First-principles data

* lead scandium tantalum oxide (Pmm2): PBE (remark: doubtful) hole mass (harmonic mean over directions) 0.593 m_e
* NbO6Sr2W (P4/m), at a pressure of 12 GPa: r2SCAN+rVV10 density of states within about 0.2 eV of the Fermi level 0.230 states/eV per atom
* HfO4Sn (Cmmm), +0.8% biaxial strain parallel to (100): PBE (remark: without LO-TO splitting) top optical phonon 725 cm-1
* N3TiVZr (P3m1), +0.8% axial strain in the [1-100] direction: r²SCAN volume 10.1 Å³/atom
* Cd2SeTe (P3m1): PBE lowest optical phonon at the zone centre (negative if imaginary) 30.82 cm⁻¹
* scandium orthotantalate (P-1): SevenNet-l3i5 (machine-learned potential) bulk modulus 169 GPa
* CsO3Cl (R3m), +1.5% biaxial strain in the (11-20) plane, other dimensions held: PBE0@PBE computed smallest direct gap 7.877 eV
* Cs2VPbI6 (Fm-3m): PET-OMat-S (machine-learned potential) bulk modulus 18 GPa
* triclinic cupric tungstate: PBE volume 11.9 Å³/atom; vs expt.: volume 11.10 Å³/atom (diffraction)
* AlAs3In3P (P3m1): PBE+D3 lowest optical phonon at the zone centre (negative if imaginary) 33.90 cm⁻¹
* HfS2Se2Ti, ultrathin sheet: PBEsol ionization energy 5.59 eV
* O5SbTa (I4mm): PBEsol mean electron mass 0.93 m_e
* VWC (Pmn21), +0.8% uniaxial strain along [100]: MACE-MPA-0 (machine-learned potential) energy relative to the unstrained cell 0.743 meV/atom, uniaxial stress, positive in tension 2.630 GPa
* Ba3HfO9Zr2 (P4/mmm): MACE-MPA-0 (machine-learned potential) energy of formation -3.43 eV/atom
* GeN8Si2Sn3 (Pm), +0.75% axial strain in the [010] direction: PBE energy relative to the unstrained cell 0.652 meV/atom, uniaxial stress, positive in tension 2.143 GPa
* Bi2ClO4Y (P4/mmm): PET-OMat-S+D3(BJ) (machine-learned potential) volume 16.6 Å³/atom; vs expt.: volume 16.46 Å³/atom (diffraction)